Y<sub>3</sub>Mg [Immm] by r2SCAN => volume per atom 31 A^3/atom
Sc8MgAg2 [C2/m] by r2SCAN => volume per atom 23 A^3/atom
Sc<sub>6</sub>NbTe<sub>2</sub> [P-62m] by r2SCAN => volume per atom 23 A^3/atom
Ba<sub>4</sub>Te<sub>3</sub>Se [Pmmm] by r²SCAN+rVV10 => volume per atom 41 A^3/atom
CaScGe [P4/nmm] by r2SCAN => volume per atom 25 A^3/atom
Li<sub>2</sub>TlLaBr<sub>6</sub> [R3] by r²SCAN+rVV10 => volume per atom 29 A^3/atom
SmMo2O7F [P2/c] by r2SCAN => volume per atom 15 A^3/atom
HoPtGe<sub>2</sub> [Immm] by r2SCAN => volume per atom 19 A^3/atom [lab value: volume = 19.27 Å³/atom (diffraction)]
Am<sub>3</sub>TaO<sub>6</sub> [P2<sub>1</sub>/c] by r2SCAN => volume per atom 15 A^3/atom
Sr<sub>2</sub>Rh<sub>3</sub>Ga<sub>5</sub> [Ibam] by r2SCAN => volume per atom 19 A^3/atom
Ca<sub>2</sub>Ni<sub>3</sub>SnGe [Pmma] by r2SCAN => volume per atom 19 A^3/atom
Mg<sub>8</sub>In<sub>2</sub>Bi [C2/m] by r2SCAN => volume per atom 23 A^3/atom
C<sub>14</sub>H<sub>22</sub>O<sub>8</sub>P<sub>2</sub>S<sub>2</sub> [P-1] by r²SCAN+rVV10 => volume per atom 10 A^3/atom [lab value: volume = 10.15 Å³/atom (295 K, diffraction)]
LaSn<sub>2</sub>Se<sub>4</sub> [Cmcm] by r²SCAN+rVV10 => volume per atom 27 A^3/atom
CsTm(SeO<sub>3</sub>)Cl<sub>2</sub> [P2<sub>1</sub>/c] by r2SCAN => volume per atom 25 A^3/atom [lab value: volume = 24.56 Å³/atom (diffraction)]
L12 ScRh<sub>3</sub> by r2SCAN => volume per atom 15 A^3/atom [lab value: volume = 14.83 Å³/atom (diffraction)]
InGa<sub>14</sub>Bi [Amm2] by r2SCAN => volume per atom 20 A^3/atom
Ra<sub>2</sub>PtThO<sub>6</sub> [Fm-3m] by r2SCAN => volume per atom 16 A^3/atom
Ra<sub>2</sub>HgSb<sub>2</sub> [Ibam] by r²SCAN+rVV10 => volume per atom 40 A^3/atom
RbAuF<sub>6</sub> [R-3m] by r2SCAN => volume per atom 16 A^3/atom
V<sub>4</sub>SnC<sub>2</sub>Sb [P-6m2] by r2SCAN => volume per atom 14 A^3/atom
Fe<sub>3</sub>(H<sub>2</sub>)<sub>4</sub>(PO<sub>4</sub>)<sub>2</sub> [P-1] by r²SCAN+rVV10 => volume per atom 9 A^3/atom
EuU<sub>4</sub>N<sub>5</sub> [R-3m] by r2SCAN => volume per atom 15 A^3/atom
Hf<sub>3</sub>Zr<sub>3</sub>GaSb<sub>2</sub> [P-62m] by r2SCAN => volume per atom 22 A^3/atom
MgAuIn<sub>2</sub> [Cmcm] by r2SCAN => volume per atom 22 A^3/atom
PuHF [P4/nmm] by r2SCAN => volume per atom 15 A^3/atom
RbMnH<sub>3</sub> [P6<sub>3</sub>/mmc] by r2SCAN => volume per atom 16 A^3/atom
Fe<sub>6</sub>Ge<sub>2</sub>B [P-62m] by r2SCAN => volume per atom 11 A^3/atom
Y<sub>4</sub>Rh [I4/m] by r2SCAN => volume per atom 28 A^3/atom
YPd4In2Ga [R-3m] by r2SCAN => volume per atom 18 A^3/atom
ScAuAl [Pnma] by r2SCAN => volume per atom 18 A^3/atom
Zr<sub>4</sub>Co [I4/m] by r2SCAN => volume per atom 21 A^3/atom